1. V2SiO4 in Fd-3m, temperature: 300: Boltzmann equation in r²SCAN+U mean width of the phonons, as a share of their frequency, at 300 K by the Boltzmann equation in r2SCAN+U 0.70 %, share of the lattice thermal conductivity that is tunnelling between modes at 300 K by the Boltzmann equation in r2SCAN+U 1.65 %
2. ThRu4As10P2 in Imm2: r2SCAN meta-GGA bulk modulus 142 GPa
3. RhSbO4 in I4_1md: r2SCAN meta-GGA volume 11 Å³/atom
4. Li2CoFeO4 in R-3m: r²SCAN+U shear modulus 93 GPa, Young's modulus 230 GPa
5. Na3NbO4 in I-43m: r²SCAN+rVV10 formation energy -2.5 eV/atom
6. Li3Zr3TiNi4In3Pb in Cm, temperature: 300, bands: hse06, carriers: electrons, doping: 19: AMSET without the carriers' screening of phonons (r²SCAN's bands fitted to HSE06's, with spin-orbit coupling) mobility of electrons at 300 K by AMSET 110 cm²/(V s), mobility of electrons at 300 K by AMSET along the second-best axis 122 cm²/(V s), share of polar phonons in the pure crystal's scattering of electrons at 300 K 94 %, rate at which polar phonons scatter electrons in the pure crystal at 300 K 18.6 per ps, mobility with 10¹⁹ electrons per cm³ at 300 K by AMSET 78 cm²/(V s), conductivity with 10¹⁹ electrons per cm³ at 300 K by AMSET 125 S/cm
7. CaAlO(BO3) in P6_3: r2SCAN meta-GGA (remark: without LO-TO splitting) highest zone-center phonon 1425 cm-1
8. MgCd2S3 in Cmc2_1: HSE06 hybrid DFT calculated least direct gap 2.94 eV
9. Ta2NbB2 in P4/mbm, start: r²SCAN: G0W0 from r²SCAN lifetime of electrons at 2 eV by G0W0 17.9 fs, inelastic mean free path of electrons at 2 eV by G0W0 10.7 nm, lifetime of holes at 2 eV by G0W0 9.1 fs, inelastic mean free path of holes at 2 eV by G0W0 2.8 nm, inelastic mean free path of electrons at 5 eV by G0W0 1.0 nm
10. SnSe in Pbca: HSE06 hybrid DFT calculated least direct gap 1.55 eV, calculated band gap with spin-orbit coupling 1.41 eV [lab value: SnSe (Pnma): band gap = 0.88 eV (polycrystal, 95% dense, UV-Vis-NIR reflectance); SnSe (orthorhombic (GeS-type, Pnma)): smallest direct gap = 1.07 eV (single crystal, 20 K, photoreflectance)]
11. Hf(CN2)2 in Fddd: DD-r²SCANH with spin-orbit coupling calculated band gap 4.1 eV
12. Mn2FeB4 (150) surface in Immm: r2SCAN meta-GGA work function 4.5 eV
13. OsO3 in Pm-3m: r2SCAN meta-GGA formation energy -1.1 eV/atom
14. ZnBeO2 in I-42d, temperature: 300: Boltzmann equation in the hybrid HSE06 mean lattice thermal conductivity in HSE06 at 300 K 26.3 W/(m K), lattice thermal conductivity in its worst direction at 300 K by the Boltzmann equation in HSE06 23.79 W/(m K), ratio of the best direction's lattice thermal conductivity to the worst's at 300 K by the Boltzmann equation in HSE06 1.16, mean width of the phonons, as a share of their frequency, at 300 K by the Boltzmann equation in HSE06 0.88 %, share of the lattice thermal conductivity that is tunnelling between modes at 300 K by the Boltzmann equation in HSE06 1.21 %
15. Mg3CdZn4Si6As12S2 in P1: r²SCANh density 4.20 g/cm³
16. AgAlGeSe4 (100) surface in I-4: r²SCAN+rVV10 surface energy 0.7 J/m2
17. BeCo2O4 in Fd-3m, temperature: 300, mass of: Be, mass: 30.0: Boltzmann equation in r²SCAN+U, with Be's mass set to 30 share of the lattice thermal conductivity that is tunnelling between modes at 300 K by the Boltzmann equation in r2SCAN+U, with one element's mass changed 0.87 %, share of the heat-carrying phonons' scattering that is by four-phonon collisions at 300 K by the Boltzmann equation in r2SCAN+U, with one element's mass changed 2.5 %, free path beyond which half of the heat is carried at 300 K by the Boltzmann equation in r2SCAN+U, with one element's mass changed 145.5 nm, lattice thermal conductivity along a at 300 K by the Boltzmann equation in r2SCAN+U, with one element's mass changed 69.04 W/(m K), lattice thermal conductivity along b at 300 K by the Boltzmann equation in r2SCAN+U, with one element's mass changed 69.04 W/(m K), lattice thermal conductivity along c at 300 K by the Boltzmann equation in r2SCAN+U, with one element's mass changed 69.04 W/(m K)
18. TaW2N in P4/nmm: r2SCAN meta-GGA volume 13 Å³/atom
19. AgScSe2 in P-3m1, temperature: 300: Boltzmann equation in PET-MAD, on a structure that the potential relaxed and DFT didn't share of the lattice thermal conductivity that is tunnelling between modes at 300 K by the Boltzmann equation in a learned potential 15.00 %, share of the heat-carrying phonons' scattering that is by four-phonon collisions at 300 K by the Boltzmann equation in a learned potential 24.0 %, free path beyond which half of the heat is carried at 300 K by the Boltzmann equation in a learned potential 2.0 nm, lattice thermal conductivity along a at 300 K by the Boltzmann equation in a learned potential 1.33 W/(m K), lattice thermal conductivity along b at 300 K by the Boltzmann equation in a learned potential 1.33 W/(m K), lattice thermal conductivity along c at 300 K by the Boltzmann equation in a learned potential 0.72 W/(m K)
20. Sc2GaAl5 in Pmmm: r2SCAN meta-GGA density 3.61 g/cm³, energy above competing phases -1 meV/atom, cohesive energy 4.10 eV/atom, states at Fermi level 0.30 per eV per atom
21. Cu4Au7Ge in P4/mmm: r2SCAN meta-GGA density 15.29 g/cm³, energy above competing phases 52 meV/atom, cohesive energy 3.61 eV/atom, states at Fermi level 0.29 per eV per atom
22. ThSn2O6 (131) surface in Pca2_1: r2SCAN meta-GGA surface energy 1.3 J/m2
23. Pt2Cu4Zn in C2/m: r2SCAN meta-GGA root-mean-square Fermi velocity 7.10 10⁵ m/s, plasma frequency along a 6.39 eV, plasma frequency along b 5.86 eV, plasma frequency along c 6.14 eV
24. ScAlGe in Cmcm: r2SCAN meta-GGA density 4.48 g/cm³, energy above competing phases -23 meV/atom, cohesive energy 4.47 eV/atom, states at Fermi level 0.31 per eV per atom
25. BaYHfN3 in C2/c: HSEsol calculated least direct gap 2.47 eV, calculated band gap with spin-orbit coupling 2.46 eV, density 7.43 g/cm³, energy above competing phases 27 meV/atom
26. α-Bi2O3 in P21/c: r²SCANh electronic permittivity 5.51, lowest optical vibration at Γ 37 cm⁻¹, highest vibration at Γ, with the longitudinal shift 588 cm⁻¹
27. Hg2Sn in P-3m1: r²SCAN+rVV10 spin polarisation of the current, negative for the minority spin 0.00 %, root-mean-square Fermi velocity 12.07 10⁵ m/s, lowest plasma frequency of any direction 7.47 eV, resistivity times mean free path 10.7 10⁻¹⁶ Ω m², resistivity times mean free path, along the best axis 10.2 10⁻¹⁶ Ω m², resistivity times mean free path, along the worst axis 11.0 10⁻¹⁶ Ω m²
28. Pd2PbBi4 in I4/mmm: anisotropic Eliashberg theory in PBEsol superconducting temperature by anisotropic Eliashberg theory 3.5 K
29. 2H-SnS2 in P-3m1: HSE06 hybrid DFT calculated band gap 2.4 eV [lab value: band gap = 2.1 eV (berndtite)]
30. Cu3Cd6In3Sn2S14 in P1: r²SCAN+rVV10 density 4.81 g/cm³, energy above competing phases 37 meV/atom, cohesive energy 3.44 eV/atom
31. Ti3NiN in Cmcm: r2SCAN meta-GGA volume 13 Å³/atom
32. LaIn5I8 in I-4: r²SCAN+rVV10 density 5.37 g/cm³, cohesive energy 2.92 eV/atom